- quaternary Heusler TiFeCoAl: r²SCAN Poisson's ratio (Hill average) 0.210, longitudinal speed of sound in a polycrystal 7.845 km/s, transverse speed of sound in a polycrystal 4.751 km/s, elastic Debye temperature 683.8 K
- ordered In2.5Ga0.5AsBi2 (space group C2, #5), on the lattice of In5GaAs2Sb4: PET-OMAD-S (machine-learned potential) (remark: without LO-TO splitting) highest zone-center phonon frequency 230 cm-1
- wolframite InTaO4: HSE computed smallest direct gap 5.509 eV
- barium scandium gallium telluride BaScGaTe4 (space group P-42m, #111): GGA-PBEsol elastic Debye temperature 139.0 K
- TiPtS2Te2 (space group P3m1), on the lattice of SnPtS2Te2: rVV10 density of states within about 0.2 eV of the Fermi level 0.796 states/eV per atom
- rubidium yttrium scandium selenide Rb2YScSe4 (space group P2/m, #10), +1.2% uniaxial strain along [001]: r²SCAN static dielectric constant 13.1
- Ni5PtRh2 (space group I4/mmm): r²SCAN (remark: doubtful: the cell and its end members may not have kept one structure) energy of mixing from Ni3Rh and Pt3Rh in the Pm-3m structure -13.47 meV/atom
- gallium sulfide GaS (space group R-3m, #166), -1% uniaxial strain along [11-20]: HSE06+D3(BJ) computed smallest direct gap 2.721 eV; vs experimental value: GaS (3-layer polytype, R-3m): band gap 2.55 eV (film, room-temperature photoluminescence)
- Fe2RuCd3 (space group P4/mmm): SevenNet-l3i5 (machine-learned potential) (remark: doubtful: it relaxed to a cell whose proportions differ from the given one's by over 8%) formation energy 0.45 eV/atom
- palladium nickel oxide PdNiO2 (space group R-3m, #166), -1% biaxial strain in the (0001) plane: HSE lowest optical phonon at the zone centre (negative if imaginary) -178.8 cm⁻¹
- B2NP (space group Pmn2_1, #31), +1.8% shear strain between [100] and [010]: GW (G0W0 from HSE06) computed smallest direct gap 1.867 eV
- silver iron selenide AgFeSe2 (space group I-42d, #122), on the lattice of AgFeS2: HISS computed band gap 2.00 eV; vs experimental value: unstrained AgFeSe2 (chalcopyrite, I-42d): band gap 0.23 eV